DFT results

vdW-DF-C09 run on cubic TaRu3 in #221, +1.5% strain along the [110] axis, no transverse cell relaxation finished: D(E) averaged from about 0.2 eV below to about 0.2 eV above E_F = 1.122 states/eV per atom, Fermi-surface average of v_F = 4.814 10⁵ m/s, strain energy = 5.330 meV per atom, tension-positive uniaxial stress = 7.472 GPa
DFT-r2SCAN run on InAlO2 in R-3m, on the lattice of AgAlO2 finished: D(E) averaged from about 0.2 eV below to about 0.2 eV above E_F = 0.091 states/eV per atom
DFT-PBEsol run on rock-salt CrN in #225 (remark: not the ground state) finished: D(E) averaged from about 0.2 eV below to about 0.2 eV above E_F = 1.119 states/eV per atom, Fermi-surface average of v_F = 2.606 10⁵ m/s, spin polarization near the Fermi level = 51.71 %, polycrystalline shear modulus in the Voigt-Reuss-Hill approximation = 101.5 GPa, Hill-averaged Young's modulus = 264.5 GPa, elastic stiffness constant C11 = 458.6 GPa; vs measured: Young's modulus 400 GPa (B1-NaCl); CrN (Fm-3m): C11 540 GPa (film, X-ray diffraction strain analysis of a polycrystalline coating)
MS2 run on orthorhombic SnAsGe2 in #25, external pressure of 8 GPa (remark: doubtful) finished: D(E) averaged from about 0.2 eV below to about 0.2 eV above E_F = 0.359 states/eV per atom
DFT-PBEsol run on CaNiGeH in P4/nmm, +1% biaxial strain in the (100) plane, other dimensions held finished: D(E) averaged from about 0.2 eV below to about 0.2 eV above E_F = 0.351 states/eV per atom, strain energy = 1.060 meV per atom, mean in-plane stress σ_∥ (positive = tensile) = 1.353 GPa
DFT-r2SCAN run on rhombohedral SnSi4C3Ge2 in #160, external pressure of 8 GPa finished: D(E) averaged from about 0.2 eV below to about 0.2 eV above E_F = 0.119 states/eV per atom
DFT-r2SCAN run on orthorhombic Hf4ZrN5 in #71 finished: D(E) averaged from about 0.2 eV below to about 0.2 eV above E_F = 0.279 states/eV per atom
DFT-PBE run on trigonal MnTaP2 in #164, at the lattice parameters of MnVP2 finished: D(E) averaged from about 0.2 eV below to about 0.2 eV above E_F = 0.511 states/eV per atom, Fermi-surface average of v_F = 3.528 10⁵ m/s, spin polarization near the Fermi level = -3.57 %, maximum local spin moment = 1.617 Bohr magnetons
DFT-PBE run on hexagonal ZrRuBi in #189, external pressure of 8 GPa finished: D(E) averaged from about 0.2 eV below to about 0.2 eV above E_F = 0.648 states/eV per atom
PBEsol+D3(BJ)-ATM run on MoReS4 in P-6m2 finished: D(E) averaged from about 0.2 eV below to about 0.2 eV above E_F = 0.478 states/eV per atom
DFT-r2SCAN run on orthorhombic Nb3AlCN3 in #25 finished: D(E) averaged from about 0.2 eV below to about 0.2 eV above E_F = 0.321 states/eV per atom
WC run on VWSe4, two-dimensional structure, at the lattice parameters of MoWSe4 finished: D(E) averaged from about 0.2 eV below to about 0.2 eV above E_F = 0.618 states/eV per atom, maximum local spin moment = 0.356 Bohr magnetons
DFT-r2SCAN run on rhombohedral BaAu4Sb2 in #166 finished: D(E) averaged from about 0.2 eV below to about 0.2 eV above E_F = 0.225 states/eV per atom
DFT-PBE run on NbSe2, two-dimensional structure, uniaxial strain ε_xx = +2%, x ∥ shortest lattice vector finished: D(E) averaged from about 0.2 eV below to about 0.2 eV above E_F = 0.693 states/eV per atom, strain energy = 2.428 meV per atom, uniaxial membrane stress (negative in compression) = 1.220 N/m
DFT-PBE run on cubic LaB6 in #221, +1.5% biaxial strain parallel to (001) finished: D(E) averaged from about 0.2 eV below to about 0.2 eV above E_F = 0.132 states/eV per atom
DFT-PBEsol run on cubic Mg3CuO4 in #221 finished: D(E) averaged from about 0.2 eV below to about 0.2 eV above E_F = 0.172 states/eV per atom
revPBE run on rutile NbO2 in P42/mnm, at 8 GPa finished: D(E) averaged from about 0.2 eV below to about 0.2 eV above E_F = 0.501 states/eV per atom
DFT-PBEsol run on monoclinic BaBiO3 in #12 finished: D(E) averaged from about 0.2 eV below to about 0.2 eV above E_F = 0.033 states/eV per atom
DFT-PBE run on tetragonal EuPd2Ge2 in #129, external pressure of 4 GPa (remark: doubtful) finished: D(E) averaged from about 0.2 eV below to about 0.2 eV above E_F = 1.039 states/eV per atom, spin polarization near the Fermi level = 55.06 %
DFT (LDA) run on orthorhombic CoCuC2 in #38, external pressure of 4.5 GPa (remark: doubtful: the run may have ended in a false, metastable or unconverged electronic or spin state) finished: D(E) averaged from about 0.2 eV below to about 0.2 eV above E_F = 0.563 states/eV per atom, Fermi-surface average of v_F = 3.002 10⁵ m/s
revTPSS run on TiTaWMo in Cmm2, -1.6% biaxial strain in the (010) plane finished: D(E) averaged from about 0.2 eV below to about 0.2 eV above E_F = 1.003 states/eV per atom
DFT-r2SCAN run on PtCu in P3m1 finished: D(E) averaged from about 0.2 eV below to about 0.2 eV above E_F = 0.493 states/eV per atom
DFT-PBEsol run on tetragonal Ag2CuIn in #119, at the lattice parameters of Ag2CuAl finished: D(E) averaged from about 0.2 eV below to about 0.2 eV above E_F = 0.291 states/eV per atom, Fermi-surface average of v_F = 11.35 10⁵ m/s
DFT (LDA) run on monoclinic TiSn2Se6 in #12, -1.5% strain along the [010] axis, no transverse cell relaxation finished: D(E) averaged from about 0.2 eV below to about 0.2 eV above E_F = 0.322 states/eV per atom
DFT-PBEsol run on cubic Zn2Si in #227 finished: D(E) averaged from about 0.2 eV below to about 0.2 eV above E_F = 0.384 states/eV per atom
optB86b-vdW run on WTe2, sheet finished: D(E) averaged from about 0.2 eV below to about 0.2 eV above E_F = 0.167 states/eV per atom
DFT-PBEsol run on hexagonal Ru3Rh in #187, biaxially strained by -1.5% in the (0001) plane, cell otherwise fixed finished: D(E) averaged from about 0.2 eV below to about 0.2 eV above E_F = 0.812 states/eV per atom, Fermi-surface average of v_F = 5.665 10⁵ m/s, strain energy = 16.07 meV per atom, mean in-plane stress σ_∥ (positive = tensile) = -13.34 GPa
PBE+rVV10L run on tetragonal TiNbRu2 in #123, sheared by +2.4% between the [110] and [001] axes finished: D(E) averaged from about 0.2 eV below to about 0.2 eV above E_F = 0.801 states/eV per atom, Fermi-surface average of v_F = 3.261 10⁵ m/s
optB88-vdW run on tetragonal Ti2Ag in #139, at the lattice parameters of Zr2Ag (remark: doubtful) finished: D(E) averaged from about 0.2 eV below to about 0.2 eV above E_F = 0.798 states/eV per atom
MS2 run on rock-salt VN in Fm-3m finished: D(E) averaged from about 0.2 eV below to about 0.2 eV above E_F = 0.759 states/eV per atom, Fermi-surface average of v_F = 4.520 10⁵ m/s
BLYP run on hexagonal HfMoN2 in #187 finished: D(E) averaged from about 0.2 eV below to about 0.2 eV above E_F = 0.632 states/eV per atom, Fermi-surface average of v_F = 2.752 10⁵ m/s
DFT (LDA) run on tetragonal NiCu2Zn in #123, ε_[110] = +0.8%, uniaxial finished: D(E) averaged from about 0.2 eV below to about 0.2 eV above E_F = 0.261 states/eV per atom, Fermi-surface average of v_F = 6.719 10⁵ m/s, strain energy = 0.455 meV per atom, tension-positive uniaxial stress = 1.641 GPa